Simulation summary

CaNi₂As₂ in #139 by PET-OMAD-S (machine-learned potential) -> Hill-averaged shear modulus G_H 36.02 GPa, modulus of elasticity (Hill average) 95.65 GPa, single-crystal elastic constant C11 170.7 GPa, single-crystal elastic constant C12 39.06 GPa, single-crystal elastic constant C13 69.61 GPa, single-crystal elastic constant C33 135.0 GPa
HfTaB₄ in #47 by PET-OMAD-S (machine-learned potential) -> Hill-averaged shear modulus G_H 202.8 GPa, modulus of elasticity (Hill average) 478.7 GPa, Γ-point frequency of the computational cell's topmost phonon branch 798.9 cm⁻¹, enthalpy of mixing ΔH_mix from the P6/mmm end members HfB₂ and TaB₂ -17.24 meV atom⁻¹, ν_VRH 0.180, speed of sound (longitudinal, polycrystalline) 6.597 km/s
IrCu in #187 by PET-MAD-S 1.6 (machine-learned potential) -> Hill-averaged shear modulus G_H 92.90 GPa, modulus of elasticity (Hill average) 244.5 GPa, single-crystal elastic constant C11 409.8 GPa, single-crystal elastic constant C12 169.6 GPa, single-crystal elastic constant C13 139.8 GPa, single-crystal elastic constant C33 305.6 GPa
rock-salt SrSe in Fm-3m by DFT (PBEsol) -> Hill-averaged shear modulus G_H 29.16 GPa, modulus of elasticity (Hill average) 72.02 GPa, single-crystal elastic constant C11 106.6 GPa, single-crystal elastic constant C12 14.66 GPa, single-crystal elastic constant C44 21.33 GPa
CsCl-type ZrRu by SevenNet-0 (machine-learned potential) -> Hill-averaged shear modulus G_H 26.94 GPa, modulus of elasticity (Hill average) 77.08 GPa, single-crystal elastic constant C11 215.2 GPa, single-crystal elastic constant C12 169.1 GPa, single-crystal elastic constant C44 29.91 GPa, ν_VRH 0.430
Al3NP2 in P3m1 by DFT-LDA -> Hill-averaged shear modulus G_H 49.96 GPa, modulus of elasticity (Hill average) 129.6 GPa, single-crystal elastic constant C11 170.0 GPa, single-crystal elastic constant C12 69.82 GPa, single-crystal elastic constant C13 61.88 GPa, single-crystal elastic constant C33 241.9 GPa
TaIrCu₂ in #123 by PET-OMAD-S (machine-learned potential) -> Hill-averaged shear modulus G_H 70.63 GPa, modulus of elasticity (Hill average) 192.2 GPa, single-crystal elastic constant C11 332.6 GPa, single-crystal elastic constant C12 250.3 GPa, single-crystal elastic constant C13 159.8 GPa, single-crystal elastic constant C33 290.9 GPa
In₂NP in #115 by DFT (PBEsol) -> Hill-averaged shear modulus G_H 35.50 GPa, modulus of elasticity (Hill average) 94.26 GPa, single-crystal elastic constant C11 151.9 GPa, single-crystal elastic constant C12 49.81 GPa, single-crystal elastic constant C13 75.24 GPa, single-crystal elastic constant C33 117.4 GPa
rock-salt scandium monoselenide in #225 by PET-OMAD-S (machine-learned potential) -> Hill-averaged shear modulus G_H 41.83 GPa, modulus of elasticity (Hill average) 109.5 GPa, single-crystal elastic constant C11 229.2 GPa, single-crystal elastic constant C12 28.78 GPa, single-crystal elastic constant C44 21.14 GPa, ν_VRH 0.309
rhombohedral antimony in #166, 2 GPa by PET-OMAD-S (machine-learned potential) -> Hill-averaged shear modulus G_H 28.24 GPa, modulus of elasticity (Hill average) 72.09 GPa, single-crystal elastic constant C11 99.44 GPa, single-crystal elastic constant C12 34.36 GPa, single-crystal elastic constant C13 38.94 GPa, single-crystal elastic constant C33 67.22 GPa; vs measured: Sb (R-3m) at ambient pressure: shear modulus = 19.719 GPa (wire), Young's modulus = 77.47 GPa, C11 = 99.4 GPa (single crystal, 298 K), C33 = 44.5 GPa (single crystal, 298 K); Sb (trigonal, R-3m) at ambient pressure: C12 = 31.4 GPa (single crystal, 298 K), C13 = 27 GPa (single crystal, 298 K)
Al in Fm-3m by DFT (PBE) (remark: doubtful) -> Hill-averaged shear modulus G_H 28.08 GPa, modulus of elasticity (Hill average) 75.27 GPa, ν_VRH 0.340, speed of sound (longitudinal, polycrystalline) 6.530 km/s, polycrystalline transverse sound velocity 3.212 km/s, Debye temperature derived from elastic moduli 422.1 K; vs measured: shear modulus = 24.5 GPa (commercial purity, 99.0% Al), Young's modulus = 68.9 GPa (fcc), Poisson's ratio = 0.33 (>99.5% pure), longitudinal speed of sound = 6.3 km/s (typical value), transverse speed of sound = 3.08 km/s (293 K, isotropic solid), Debye temperature = 394 K (fcc, mean value)
delafossite YCuO₂ in #166 by DFT (PBEsol) (remark: doubtful: it relaxed to a cell whose proportions differ from the given one's by over 8%) -> Hill-averaged shear modulus G_H 35.22 GPa, modulus of elasticity (Hill average) 96.83 GPa, single-crystal elastic constant C11 189.8 GPa, single-crystal elastic constant C12 69.46 GPa, single-crystal elastic constant C13 96.31 GPa, single-crystal elastic constant C33 289.1 GPa
zinc-blende ZnSe by Stillinger-Weber (force field) -> Hill-averaged shear modulus G_H 26.92 GPa, modulus of elasticity (Hill average) 70.61 GPa, total energy per atom referenced to the wurtzite (B4) structure 0.00 meV atom⁻¹, ν_VRH 0.312, speed of sound (longitudinal, polycrystalline) 4.324 km/s, polycrystalline transverse sound velocity 2.261 km/s; vs measured: shear modulus = 28.9 GPa (polycrystal, ultrasonic pulse-echo overlap), Young's modulus = 75.4 GPa (polycrystal, ultrasonic pulse-echo overlap), Poisson's ratio = 0.29, longitudinal speed of sound = 4.27 km/s (298 K), transverse speed of sound = 2.46 km/s
PtAu in P4/mmm by PET-OMAD-S (machine-learned potential) -> Hill-averaged shear modulus G_H 33.65 GPa, modulus of elasticity (Hill average) 96.02 GPa, Γ-point frequency of the computational cell's topmost phonon branch 176.3 cm⁻¹, mixing enthalpy (reference states: Pt and Au, both in space group Fm3̄m) 73.03 meV atom⁻¹, ν_VRH 0.427, speed of sound (longitudinal, polycrystalline) 3.581 km/s
Sc₂NiPdSb₂ in #115 by DFT (PBEsol) -> Hill-averaged shear modulus G_H 59.85 GPa, modulus of elasticity (Hill average) 152.6 GPa, Γ-point frequency of the computational cell's topmost phonon branch 256.2 cm⁻¹, enthalpy of mixing ΔH_mix from the F4̄3m end members ScNiSb and ScPdSb 9.358 meV atom⁻¹, ν_VRH 0.275, speed of sound (longitudinal, polycrystalline) 5.230 km/s
w-boron arsenide by PET-OMAD-S (machine-learned potential) -> Hill-averaged shear modulus G_H 105.8 GPa, modulus of elasticity (Hill average) 253.8 GPa, single-crystal elastic constant C11 293.5 GPa, single-crystal elastic constant C12 81.54 GPa, single-crystal elastic constant C13 42.99 GPa, single-crystal elastic constant C33 347.2 GPa; vs measured: BAs (cubic, F-43m): Young's modulus = 388 GPa (single crystal); BAs (zinc blende, F-43m): shear modulus = 128 GPa (single crystal, from measured elastic constants)